half-Heusler TiNiSn [F-43m], Nb substituting for Ti, 1 in 8; DFT-PBEsol; calculated largest energy gap near the Fermi level: 0.504 eV; calculated occupied-unoccupied gap: 0.000 eV
(0 0 1) CaCl2-type CaBr2 surface, 10.8 Å film; hybrid DFT (HSE06); calculated minimum vertical band gap: 5.509 eV
(1 0 0) WTiO4 surface [I-4m2], 5.9 Å film; DFT-PBE; E_surf: 1.17 J/m2
(10-10) ScHf5 surface [P-62m], 19.1 Å film; DFT (r2SCAN); work function φ: 3.26 eV
AlB2P3 [P3m1], Si substituting for B (site 1 of 2), 1 in 8; DFT-PBE; lattice constant a: 3.461 angstrom; lattice parameter c: 8.721 angstrom; mean dopant–neighbour distance over the 4 closest atoms: 2.260 angstrom; volume change per atom: 3.653 %
GeC [Imm2], neutral hydrogen interstitial (H_{i}), 30-atom cell, Ge-rich; DFT (r2SCAN); E_f: -0.13 eV
Si2GeSn [P-4m2], neutral Si-on-Sn antisite, 32-atom cell; r2SCAN+rVV10; calculated largest energy gap near the Fermi level: 0.410 eV; calculated occupied-unoccupied gap: 0.410 eV
GeSi9 [I-4]; DFT (r2SCAN); lattice constant a: 8.632 angstrom; lattice parameter c: 5.460 angstrom
GeSi2 [Cm], germanium-site carbon (C_{Ge}) (site 4 of 4), 1 in 12; DFT-PBE; lattice constant a: 14.43 angstrom; b-axis lattice constant: 3.872 angstrom; lattice parameter c: 9.259 angstrom; mean dopant–neighbour distance over the 4 closest atoms: 2.023 angstrom; volume change per atom: -3.740 %
ZrGeO4, thin film exposing the (001) face, about 11 Å thick; DFT-PBEsol; conduction band minimum below the vacuum level: 3.94 eV
Ti2TaNbC4 [Cm]; LAK; near-Fermi-level density of states (DOS, window half-width ≈ 0.4 eV): 0.271 states/eV per atom
PbSnSTe [R3m], tellurium-site iodine (I_{Te}), 1 in 7; DFT (r2SCAN); calculated largest energy gap near the Fermi level: 0.512 eV; calculated occupied-unoccupied gap: 0.000 eV
Ga5Al3As8 [P3m1], neutral gallium-on-aluminum antisite defect (Ga_{Al}) (site 3 of 3), 48-atom cell, from the pure elements; DFT-PBEsol (remark: doubtful: it includes the strain energy of another functional's geometry); E_f: 0.28 eV
(0 1 0) orthorhombic FeS2 surface, 8.1 Å film; DFT-PBE (remark: doubtful); E_surf: 1.19 J/m2
(0 0 1) PdSi surface [P213], 4.9 Å film; WC; near-Fermi-level density of states (DOS, window half-width ≈ 0.2 eV): 0.286 states/eV per atom
(1 1 0) Mg2AuCd surface [Fm-3m], 9.4 Å film; PBE+D3(BJ); near-Fermi-level density of states (DOS, window half-width ≈ 0.2 eV): 0.310 states/eV per atom
(11-20) MgZnO2 surface [P3m1], 8.2 Å film; DFT (LDA); valence band maximum below the vacuum level: 6.02 eV
Bi2Sb2Se3Te3, neutral tellurium monovacancy (V_{Te}) (next to 3 Sb) in a sheet, 20-atom cell; DFT (r2SCAN) (remark: doubtful); conduction band minimum below the vacuum level: 4.72 eV
zinc-blende AlAs [F-43m], (110) surface, 14.1 Å film; DFT-PBEsol; valence band maximum below the vacuum level: 5.35 eV [experimental value: AlAs (F-43m): ionisation energy 6 eV]
InScAl4N6 [P3m1], neutral scandium-on-aluminum antisite defect (Sc_{Al}) (site 3 of 4), 36-atom cell; DFT-PBEsol; average outward movement of the atoms coordinating the defect site: 0.143 angstrom; greatest distance moved by any host atom: 0.161 angstrom
TaNb2V3N6 [P-6]; DFT-PBE (remark: doubtful: it includes the strain energy of another functional's geometry); heat of formation: -1.16 eV/atom
(0001) hexagonal close-packed Ni surface, 18.1 Å film; DFT-PBEsol; near-Fermi-level density of states (DOS, window half-width ≈ 0.2 eV): 1.990 states/eV per atom; spin polarization near EF: -82.96 %; maximum site-projected spin moment: 0.663 μB
LaLuO3 [P3m1]; DFT-PBEsol; calculated VBM–CBM gap: 4.12 eV [experimental value: LaLuO3 (perovskite, Pnma): optical gap 5.6 eV]
RuPt2 [Immm], neutral platinum monovacancy (V_{Pt}), 27-atom cell, Pt-rich; MS2 (remark: doubtful: it includes the strain energy of another functional's geometry); E_f: 2.13 eV
rutile VO2 [P42/mnm], (001) surface, 4.2 Å film; DFT (r2SCAN); net spin moment: 0.11 μB/atom
Ga2SeS [P3m1], 2D form, 4 layers; PBE+D3 (remark: doubtful); valence band maximum below the vacuum level: 5.67 eV
GaAlN2 [P3m1]; RPBE; calculated VBM–CBM gap: 3.01 eV
AuCuSn2 [P-3m1]; DFT-PBEsol; volume: 20.3 Å³/atom
VFe [Pm-3m]; DFT-PBEsol; lattice constant a: 2.850 angstrom; mass density: 7.663 g/cm^3; mean nearest-neighbour (NN) spacing: 2.468 angstrom; shortest nearest-neighbor distance: 2.468 angstrom [experimental value: a = 2.91 Å (295 K, experimental value quoted from the Pearson database)]
Ag10P2S8I3Cl [Cm]; DFT (r2SCAN); electron band mass: 0.22 m₀
(0 1 0) SnSi2CGe2 surface [Cm], 7.4 Å film; PBEsol+D3(BJ); conduction band minimum below the vacuum level: 4.35 eV
Nb2WMo [Cmmm], (010) surface, 4.5 Å film; DFT-PBEsol; mean nearest-neighbour (NN) spacing: 2.618 angstrom; film thickness (nucleus to nucleus): 2.278 angstrom; shortest nearest-neighbor distance: 2.439 angstrom